Calculated properties

According to GGA-PBEsol, the cerium oxide CeO2 in P4_2/mnm, #136 has a lowest optical phonon frequency at Γ (imaginary shown as negative) of 58.94 cm⁻¹, a relative permittivity εr (electronic contribution, averaged over directions) of 6.322, a static refractive index n(0) averaged over directions of 2.514 and a double refraction (ne − no) of 0.206. In experiments on CeO2 (Fm-3m), the electronic permittivity is 5.31 (single crystal, transmissivity and reflectivity). In experiments on CeO2 (fluorite, Fm-3m), the refractive index is 2.2 (infrared). According to GGA-PBE, intermetallic AgCuCd2 in P4/mmm, #123 has a lowest optical phonon frequency at Γ (imaginary shown as negative) of 81.40 cm⁻¹. According to MACE-MPA-0 (machine-learned potential), Ti2SiGe in Pmmm has a lowest optical phonon frequency at Γ (imaginary shown as negative) of 59.12 cm⁻¹. According to GGA-PBEsol, HgZrCO in P3m1, #156 has a lowest optical phonon frequency at Γ (imaginary shown as negative) of -43.37 cm⁻¹. At the MACE-MPA-0 (machine-learned potential) level, intermetallic CaTiFe4 in F-43m, #216 shows a lowest optical phonon frequency at Γ (imaginary shown as negative) of 135.3 cm⁻¹. At the MACE-MPA-0+D3(BJ) (machine-learned potential) level, MgZn6O7 in C2/m shows a lowest optical phonon frequency at Γ (imaginary shown as negative) of 121.7 cm⁻¹. At the MACE-MPA-0+D3(BJ) (machine-learned potential) level, Ga6SbAs5 in P3m1, #156 shows a lowest optical phonon frequency at Γ (imaginary shown as negative) of 33.43 cm⁻¹. According to SevenNet-0 (machine-learned potential), intermetallic Au2PtSn in Fm-3m, #225 has a lowest optical phonon frequency at Γ (imaginary shown as negative) of 38.22 cm⁻¹. At the PBE+D3(BJ) level, ordered Hf0.5Zr0.5Cl4 in P2, #3 shows a lowest optical phonon frequency at Γ (imaginary shown as negative) of 40.65 cm⁻¹, a relative permittivity εr (electronic contribution, averaged over directions) of 3.307 and a static refractive index n(0) averaged over directions of 1.819. At the MACE-MPA-0 (machine-learned potential) level, ordered In0.5Al0.5Sb in P-4m2, #115 (biaxially strained by -2.25% in the (001) plane, cell otherwise fixed) shows a lowest optical phonon frequency at Γ (imaginary shown as negative) of 48.98 cm⁻¹. According to SevenNet-l3i5 (machine-learned potential), Hf2Ag in I4/mmm has a lowest optical phonon frequency at Γ (imaginary shown as negative) of 92.87 cm⁻¹. According to GGA-PBEsol, rock-salt PbSe in Fm-3m (-0.8% uniaxial strain along [110]) has a lowest optical phonon frequency at Γ (imaginary shown as negative) of 49.24 cm⁻¹. At the MACE-MPA-0 (machine-learned potential) level, the copper indium tin antimonide Cu2In2SnSb in P-4m2, #115 shows a lowest optical phonon frequency at Γ (imaginary shown as negative) of 49.44 cm⁻¹. According to TPSS, a 2D slab of C has a lowest optical phonon frequency at Γ (imaginary shown as negative) of 875.4 cm⁻¹. At the Stillinger-Weber (force field) level, CdZnS2 in R3m shows a lowest optical phonon frequency at Γ (imaginary shown as negative) of 98.45 cm⁻¹. According to GGA-PBE, α-CsCl (biaxially strained by +1.5% in the (110) plane, cell otherwise fixed) has a lowest optical phonon frequency at Γ (imaginary shown as negative) of 63.90 cm⁻¹ and a relative permittivity εr (electronic contribution, averaged over directions) of 2.690. Measurements on unstrained CsCl (Pm-3m) find an electronic permittivity of 2.6 (square of refractive index).